When MgCdZnSe3 [P63mc] (P = 1.5 GPa) is calculated with HSE06, the volume is 25.4 Å3/atom.

When Li2WF6 [P312] is calculated with MACE-MPA-0 (machine-learned potential) (remark: doubtful: it relaxed to a cell whose proportions differ from the given one's by over 8%), the minimum optical phonon frequency ω_min at the Γ point (imaginary modes negative) is 117.0 1/cm.

We ran HSE06 on Sr2RuPt3Si4 [P-4m2] and found that its formation energy is -0.97 eV atom⁻¹.

When Ir7In [Fm-3m] is calculated with BLYP, the B0 is 257 GPa.

When HfAgF6 [P4/mmm] (P4/mmm-type order, 33% pairs of dissimilar atoms) is calculated with r2SCAN-L, the electronic density of states near the Fermi level (within about 0.4 eV) is 0.128 states/eV per atom.

When VSi4C4Sn [Cm] is calculated with SevenNet-0 (machine-learned potential), the isotropic shear modulus μ (Hill approximation) is 61.45 GPa, the isotropic Young's modulus in the Voigt–Reuss–Hill (VRH) scheme is 163.9 GPa, the ν_VRH is 0.334, the polycrystalline longitudinal sound velocity is 7.389 km s⁻¹, the transverse acoustic velocity vT in polycrystalline form is 3.689 km s⁻¹ and the θD^el is 536.2 K.

We ran PBEsol on Al3Ga4N4As3 [Imm2] and found that its formation energy is -0.36 eV atom⁻¹.

When Co4Ga [I4/m] (-2.4% biaxial strain parallel to (001)) is calculated with MACE-MPA-0 (machine-learned potential), the volume is 11.2 Å3/atom.

We ran LDA on CaMn2N3 [Cmcm] and found that its electronic density of states near the Fermi level (within about 0.4 eV) is 0.595 states/eV per atom.

We ran rVV10 on Ru2RhCo4Ni [P4/mmm] (remark: doubtful) and found that its B0 is 220 GPa.

We ran SG4 on zinc-blende InSb [F-43m] (+0.8% biaxial strain in the (110) plane) and found that its volume is 34.9 Å3/atom. Experiment gives unstrained InSb (F-43m) a volume of 33.85 Å³/atom (diffraction).

When MoCr4Zn [F-43m] is calculated with PET-OMat-S (machine-learned potential), the minimum optical phonon frequency ω_min at the Γ point (imaginary modes negative) is 170.4 1/cm.

We ran LDA on AgPd2Sn4 [R-3m] and found that its volume is 21.3 Å3/atom.

We ran PBEsol on coesite (SiO2) [C2/c] (+2% biaxial strain in the (100) plane) and found that its harmonic average of the effective mass of holes over crystal directions is 3.167 mₑ, its median optical excitation energy is 12.76 eV, its elastic strain energy is 4.983 meV/atom and its avg. in-plane stress (+ = tension) is 3.691 GPa.

We ran GFN1-xTB (tight binding) on Nb10Mo [C2/m] (P = 4 GPa) and found that its volume is 18.1 Å3/atom.

When KNbO3 [Pm-3m] (-1% uniaxial strain along [001]) is calculated with LDA, the calculated direct band gap is 2.188 eV.

When CsAgSe [Cmcm] is calculated with r²SCAN, the B0 is 14 GPa.

We ran PBEsol on ordered Ga0.2Al0.8N [I4/m] (uniaxial strain ε = -3% along [100]) and found that its electron effective mass m* is 0.40 mₑ.

When MnBPb [P21/m] (up-up-down-down spin configuration) is calculated with LDA, the electronic density of states near the Fermi level (within about 0.4 eV) is 0.855 states/eV per atom, the largest local spin magnetic moment μ_spin is 1.838 μ_B and the energy relative to the solution from a ferromagnetic initial guess is 69.15 meV per Mn atom.

When CaSc2HfO6 [P4/mmm] is calculated with PBEsol, the calculated direct band gap is 1.650 eV.

We ran OFR2 on Sn5Si4C [Imm2] (remark: doubtful: it includes the strain energy of another functional's geometry) and found that its formation energy is 0.42 eV atom⁻¹.

When Mo3PtS7Te [Pm] is calculated with LDA (remark: doubtful: it includes the strain energy of another functional's geometry), the formation energy is -0.77 eV atom⁻¹.

We ran r2SCAN-L on SnPt3Te8 [P2/m] and found that its calculated energy gap is 0.00 eV.

We ran AM05 on ordered CdS0.5Se0.5 [P4/mmm] and found that its formation energy is -0.44 eV atom⁻¹.

We ran optB88-vdW on BiGa2AlN4 [Aem2] (remark: doubtful: it includes the strain energy of another functional's geometry) and found that its relative energy E_rel (reference: I-4 ordering) is 2.507 meV/atom.

When Fe2Se3O12 [P21/c] is calculated with HISS (remark: not the ground state), the calculated energy gap is 4.91 eV.

We ran HSE06 on PdAgCuSe4 [Imma] and found that its calculated energy gap is 0.00 eV.

When ScAg2Zn [Fm-3m] is calculated with r²SCAN, the electronic density of states near the Fermi level (within about 0.2 eV) is 0.583 states/eV per atom, the mean Fermi speed is 5.543 10⁵ m/s, the isotropic shear modulus μ (Hill approximation) is 22.58 GPa, the isotropic Young's modulus in the Voigt–Reuss–Hill (VRH) scheme is 62.90 GPa, the C11 is 109.2 GPa and the C12 is 92.44 GPa.

We ran PBEsol on perovskite cadmium metatitanate [Pnma] (uniaxial strain ε = -1.6% along [001]) and found that its volume is 10.9 Å3/atom. Experiment gives unstrained CdTiO3 (Pna21) a volume of 11.03 Å³/atom (diffraction).

When Sn2PtS3Se3 [P3m1] (P = 4.5 GPa) is calculated with r2SCAN+D3(BJ), the volume is 20.8 Å3/atom.

When VAu5As [P4/mmm] (at the lattice parameters of VPd5As) is calculated with HSE06, the net spin moment is 0.42 Bohr magnetons per atom.

When tetrataenite (FeNi) is calculated with r2SCAN-L, the volume is 11.2 Å3/atom. In the lab, FeNi (P4/mmm) shows a volume of 11.49 Å³/atom (diffraction).